Benchmark for LiHo3Ge2O8F2 (C2/c)

Volume
- calculated, HSE06: 12.19 Å³/atom
- calculated, r²SCAN: 12.11 Å³/atom
- experiment: 12.19 Å³/atom (diffraction)